Calculated properties

| crystal | symmetry | system | experiment | theory | cell volume per atom [Å3/atom] |
|---|---|---|---|---|---|
| cristobalite-type BAsO4 | I-4 | +0.5% biaxial strain in the (001) plane | unstrained BAsO4 (I-4): volume 11.26 Å³/atom (diffraction) | DFT-PBEsol | 12 |